Computed values

crystal, symmetry, observed, method, average volume per atom [Å³ per atom]
K4SiO4, "P21/c, no. 14", volume = 17.59 Å³/atom (diffraction), r²SCAN+rVV10, 17